{"compound": "Ta2GeB", "space_group": "#194", "method": "HISS+SOC", "near-Fermi-level density of states (DOS, window half-width ≈ 0.2 eV) [states/eV per atom]": 0.347}
{"compound": "Pt7Cu", "space_group": "#225", "method": "AM05", "theoretical electronic band gap [eV]": 0.00}
{"compound": "ordered In0.75Al0.25As0.5Sb0.5", "space_group": "#35", "system": "[010] axis strained uniaxially by +0.5%", "method": "SevenNet-l3i5 (machine-learned potential)", "average volume per atom [Å^3/atom]": 31.3}
{"compound": "ordered Cd0.5Zn0.5S0.5Se0.5", "space_group": "#160", "system": "[0001] axis strained uniaxially by -3%", "method": "PBE0", "theoretical electronic band gap [eV]": 2.44, "expt.": "Cd0.5Zn0.5S0.5Se0.5 (wurtzite, P63mc): band gap 2.43 eV (film, 300 K, optical transmission)"}